Simulation summary

SrSnO3 [Pm-3m], at 10 GPa | vdW-DF-cx | average volume per atom 13.0 Å3/atom; vs measured: SrSnO3 (Pnma) at ambient pressure: volume 13.07 Å³/atom (diffraction)
KAg2Sb [No. 225] | PET-OMat-S (machine-learned potential) | average volume per atom 24.5 Å3/atom
Sc2VAlN [P4/mmm] | DFT-PBEsol | average volume per atom 15.0 Å3/atom
CoPt3Al4 [No. 146], at 4.5 GPa | r²SCAN+rVV10 | average volume per atom 13.5 Å3/atom
niobium diphosphide (NbP2) [No. 12], +3.6% uniaxial strain along [010] | MS0 | average volume per atom 16.3 Å3/atom
Zr3NbPd2 [P4/mmm] | r²SCAN-L | average volume per atom 19.3 Å3/atom
MnVCo6Si4 [No. 12] | DFT-PBEsol | average volume per atom 10.8 Å3/atom
TiSi4C5 [No. 160] | DFT-PBEsol | average volume per atom 10.8 Å3/atom
InN [F-43m], at 2.5 GPa | PET-OMat-S (machine-learned potential) | average volume per atom 15.8 Å3/atom; vs measured: InN (P63mc) at ambient pressure: volume 15.39 Å³/atom (diffraction)
Mg3ZnO4 [No. 215], at 16 GPa | PET-OMAD-S (machine-learned potential) | average volume per atom 10.8 Å3/atom
Al5P2As2Sb [No. 160], at 1.5 GPa | MACE-MPA-0 (machine-learned potential) | average volume per atom 22.8 Å3/atom
Cu2HgSiSe2Te2 [C2] | PET-MAD-S 1.6 (machine-learned potential) | average volume per atom 25.2 Å3/atom
caesium lead bromide (CsPbBr3) [No. 63] | DFT-PBEsol | average volume per atom 37.2 Å3/atom; vs measured: CsPbBr3 (Pnma): volume 39.66 Å³/atom (293 K, diffraction)
kesterite CuAgZnSnS4 | BEEF-vdW | average volume per atom 22.4 Å3/atom
Ir2Ni2GeSi [No. 99] | MACE-MPA-0 (machine-learned potential) | average volume per atom 12.8 Å3/atom
Ga3NAs2 [No. 25] | DFT-PBEsol | average volume per atom 18.3 Å3/atom
Y4ScInN6 [No. 6] | DFT-PBEsol | average volume per atom 13.6 Å3/atom
CsKNaAu3Bi2 [No. 160] | DFT (r2SCAN) | average volume per atom 31.5 Å3/atom
BeZn3At8 [No. 5] | r²SCAN+D3(BJ) | average volume per atom 40.2 Å3/atom
YZnP [No. 187] | optPBE-vdW | average volume per atom 18.9 Å3/atom
ScAlN2 [No. 115] | DFT-PBEsol | average volume per atom 12.3 Å3/atom
BeHg3S4 [No. 215] | optB88-vdW | average volume per atom 23.1 Å3/atom
Ta2NbWRu2 [Cmmm] | hybrid DFT (HSE06) | average volume per atom 15.9 Å3/atom
Y4FeRuNi2 [No. 139], -2.25% biaxial strain in the (110) plane | hybrid DFT (HSE06) | average volume per atom 18.5 Å3/atom